DFT results

r2SCAN meta-GGA gives MgPd2Si (Pnma) an avg. Bader vol. (Mg) of 6.0 Å3, an avg. Bader vol. (Pd) of 21.2 Å3 and an avg. Bader vol. (Si) of 14.1 Å3.
r2SCAN+U gives BaSr₃Mn₄O₁₂ (P6̄m2) a bulk modulus B0 of 136 GPa.
r2SCAN meta-GGA predicts that Ni₂RhSn (C2/m) has an average net Bader charge per Ni atom of -0.05 e, an average net Bader charge per Rh atom of -0.54 e and an average net Bader charge per Sn atom of 0.64 e.
r2SCAN meta-GGA gives CaSc2In3 (P4/mmm) a CIE L* of 80, a CIE 1976 a* coordinate of -2, a CIELAB b* (+ yellow, − blue) of 3 and a C*ab of 4.
r2SCAN meta-GGA predicts that BaGaAsF (P4/nmm) has a minimum Ga–As interatomic distance of 2.61 angstrom and a minimum Ba–F interatomic distance of 2.68 angstrom.
r2SCAN+rVV10 predicts that C₁₅H₁₉ClN₂Pd (P1̄) has a Vzz(Cl) of 14.2 ×10²¹ V/m², a (Vxx − Vyy)/Vzz at the Cl site of 0.18, a magnitude of e²qQ/h at the Cl site of 28.0 MHz and a frequency of the uppermost Cl NQR line of 14.1 MHz.
r2SCAN meta-GGA predicts that Sr₃Pt₃Zn₈ (Immm) has a minimum Pt–Zn interatomic distance of 2.55 angstrom, a dNN(Zn–Zn) of 2.55 angstrom, a minimum Sr–Pt interatomic distance of 3.04 angstrom and a minimum Sr–Zn interatomic distance of 3.21 angstrom.
r2SCAN+U predicts that Cu3Mo2O9 (Pnma) has a maximum spin moment within an atomic sphere of 0.73 μ_B, an average spin splitting within 1 eV below the valence band maximum of 0.005 eV, a splitting between spin-up and spin-down bands averaged over the bottom 1 eV of empty states of 0.001 eV and a relative energy of the lowest-lying non-altermagnetic spin structure (lowest altermagnet taken as zero) of 0.7 meV per magnetic atom. As measured, Cu3Mo2O9 (Pnma) has an ordered moment of 0.74 μB (for Cu, the largest of the copper sites' moments, at 1.6 K, by neutron diffraction, on a powder).
r2SCAN meta-GGA gives CaZnIrO₅ (C2/c) a number of electrons in occupied 3d states per Zn atom of 9.9, a band center ε_3d − E_VBM of occupied Zn states of -5.08 eV, a number of electrons in occupied 5d states per Ir atom of 6.0, a band center ε_5d − E_VBM of occupied Ir states of -5.00 eV, a number of electrons in occupied 2p states per O atom of 5.0 and a band center ε_2p − E_VBM of occupied O states of -3.22 eV.
r2SCAN meta-GGA gives Dy₂ReC₂ (Pnma) an ε′(633 nm) of 5.5 and an imaginary permittivity ε″ at 633 nm of 14.
r2SCAN meta-GGA gives ε-ytterbium(III) sulfide an ε′(633 nm) of 3.2 and an imaginary permittivity ε″ at 633 nm of 1.3.
r2SCAN meta-GGA gives PdCu6Zn2 (C2/m) an Im ε_inter at ħω = 3 eV of 6.7 and an Im ε_inter at ħω = 5 eV of 6.7.
r2SCAN meta-GGA predicts that La₂CuRhO₆ (P2₁/c) has a magnetic moment of 0.2 μB/atom.
r2SCAN meta-GGA gives La4Ni3Ru (Pmm2) a dNN(Ni–Ni) of 2.56 angstrom, a minimum Ni–Ru interatomic distance of 2.77 angstrom, a minimum La–Ni interatomic distance of 2.91 angstrom and a minimum La–Ru interatomic distance of 2.92 angstrom.
r2SCAN+rVV10 predicts that BaCuBr₅ (C2/c) has a minimum Cu–Br interatomic distance of 2.33 angstrom and a minimum Ba–Br interatomic distance of 3.25 angstrom.
r2SCAN meta-GGA gives K₂VTe₃ (P1̄) (remark: With all its spins parallel, the crystal lies 27 meV per spin above this order in r2SCAN+rVV10, which is far less than in the model. So its spins don't follow the model, and none of these values can be relied on) a paramagnetic Curie–Weiss temperature of -252 K.
r2SCAN meta-GGA gives Pu₃As₂O₂ (C2/m) a minimum Pu–O interatomic distance of 2.27 angstrom and a minimum Pu–As interatomic distance of 2.85 angstrom.
r2SCAN meta-GGA predicts that YNbGe (P4/nmm) has an yttrium 4d density of states at the Fermi energy per eV per yttrium atom of 0.36, a niobium 4d density of states at the Fermi energy per eV per niobium atom of 0.49, a germanium 4s density of states at the Fermi energy per eV per germanium atom of 0.005 and a germanium 4p density of states at the Fermi energy per eV per germanium atom of 0.073.
r2SCAN meta-GGA gives LaAuGa₅ (P4/mmm) a V/N of 21 Å³/atom.
r2SCAN meta-GGA predicts that Hf₂Ir₅Ga (Pbam) has a hafnium 5d density of states at the Fermi energy per eV per hafnium atom of 0.11, an iridium 5d density of states at the Fermi energy per eV per iridium atom of 0.63, a gallium 4s density of states at the Fermi energy per eV per gallium atom of 0.016 and a gallium 4p density of states at the Fermi energy per eV per gallium atom of 0.087.
r2SCAN meta-GGA predicts that Hf₂GeP (P6₃/mmc) has a N(EF) of 0.54 per eV per atom.
r2SCAN meta-GGA predicts that RhIr3Ge4 (Pm) has an elastic constant C46 of 0.4 GPa.
r2SCAN meta-GGA predicts that niobium arsenide (NbAs) (P6₃/mmc) has an avg. Bader vol. (Nb) of 14.7 Å3 and an avg. Bader vol. (As) of 20.5 Å3.
r2SCAN+rVV10 predicts that La₄SnSbS₂ (P2/m) has a calculated band gap of 0.0 eV.